Computed values

With r2SCAN, we obtain for Ca2RhAgN (P4/mmm) an E_form of -0.61 eV per atom.
Calculations on Ta5Cu (P4/mmm) with PET-OMat-S (machine-learned potential) yield an E_form of 0.05 eV per atom.
Calculations on orthorhombic Ba4SbCl5 (Immm, No. 71) with BLYP yield an E_form of -2.44 eV per atom.
Calculations on monoclinic K2HfCl2I4 (C2/m, No. 12) with PBEsol+SOC (remark: doubtful: it includes the strain energy of another functional's geometry) yield an E_form of -1.56 eV per atom.
With LDA, we obtain for tetragonal Sr2GeAl7 (P-4m2, No. 115) an E_form of -0.25 eV per atom.
With PBEsol, we obtain for ilmenite-type CdSnO3 an E_form of -1.52 eV per atom.
Calculations on trigonal ZnCd3STe3 (P3m1, No. 156) with r2SCAN yield an E_form of -0.54 eV per atom.
With HSE06, we obtain for tetragonal Au5SiP (P4/mmm, No. 123) (remark: doubtful: it includes the strain energy of another functional's geometry) an E_form of 0.24 eV per atom.
Calculations on wurtzite AlAs (P6_3mc, No. 186) with RPA@r2SCAN yield an E_form of -0.66 eV per atom. Experimentally, AlAs (F-43m) has a formation enthalpy of -29 kcal/mol.
Calculations on hexagonal Zr6GaAl (P-6m2, No. 187) with r2SCAN yield an E_form of -0.32 eV per atom.
Calculations on Hf2Au3Cu (P4mm) with LDA yield an E_form of -0.52 eV per atom.
With r2SCAN, we obtain for FeSi-type RhGe an E_form of -0.49 eV per atom. When RhGe (Pnma) is measured, the formation enthalpy is -113.8 kJ/mol, or -0.5897 eV/atom (direct synthesis calorimetry).
Calculations on orthorhombic La2Pd3 (Immm, No. 71) with r2SCAN yield an E_form of -0.82 eV per atom.
With HSE06, we obtain for trigonal Li2Nb2Se3S (P3m1, No. 156) an E_form of -1.30 eV per atom.
Calculations on Ga7As4Sb3 (R3m) with LDA (remark: doubtful: it includes the strain energy of another functional's geometry) yield an E_form of -0.22 eV per atom.
With HSE06, we obtain for orthorhombic AgGa2Ge5 (Fmmm, No. 69) (remark: doubtful: it relaxed to a cell whose proportions differ from the given one's by over 8%) an E_form of 0.32 eV per atom.
With SCAN+rVV10, we obtain for fluorite TiO2 an E_form of -3.21 eV per atom. Experiment gives TiO2 (rutile, P42/mnm) a formation enthalpy of -944 kJ/mol (298.15 K).
Calculations on Zn2As2O7 (C2/c) with r2SCAN+rVV10 yield an E_form of -1.52 eV per atom.
Calculations on tetragonal Pd4AuGaP (P4/mmm, No. 123) with HSE06 yield an E_form of -0.62 eV per atom.
With LDA, we obtain for orthorhombic KRb3BrCl3F4 (Amm2, No. 38) (remark: doubtful: it includes the strain energy of another functional's geometry) an E_form of -2.05 eV per atom.
Calculations on monoclinic LuSc3N2O3 (Cm, No. 8) with PBEsol yield an E_form of -2.69 eV per atom.
With r2SCAN, we obtain for Be5Se2Te3 (I-4m2) an E_form of -0.62 eV per atom.
Calculations on BaMnSb (P4/nmm) with HSE06 (remark: not the ground state) yield an E_form of -0.67 eV per atom.
Calculations on monoclinic Na2SnZrSe2S2 (P2/m, No. 10) with LDA yield an E_form of -1.28 eV per atom.
With PBEsol, we obtain for rhombohedral LaNiCuGa (R3m, No. 160) an E_form of -0.42 eV per atom.
Calculations on tetragonal Cd2SiGeP4 (I-4, No. 82) with RPA@r2SCAN yield an E_form of -0.21 eV per atom.
With SevenNet-l3i5 (machine-learned potential), we obtain for LiNO3 (R-3c) an E_form of -0.98 eV per atom. When it is measured, the formation enthalpy is -115.47 kcal/mol (298 K).
Calculations on tetragonal LiCa2BiO (P4/mmm, No. 123) with HSE06 yield an E_form of -1.71 eV per atom.
With LDA, we obtain for monoclinic La6As2PSb3 (C2/m, No. 12) (remark: doubtful: it includes the strain energy of another functional's geometry) an E_form of -1.35 eV per atom.
With LDA, we obtain for monoclinic In4NP2As (Cm, No. 8) an E_form of -0.11 eV per atom.
With HSE06, we obtain for CuAu-ordered GaAlN2 (remark: doubtful: it includes the strain energy of another functional's geometry) an E_form of -1.06 eV per atom.
With rev-vdW-DF2, we obtain for monoclinic Cs2AuScH6 (Cm, No. 8) (remark: doubtful: it includes the strain energy of another functional's geometry) an E_form of -0.25 eV per atom.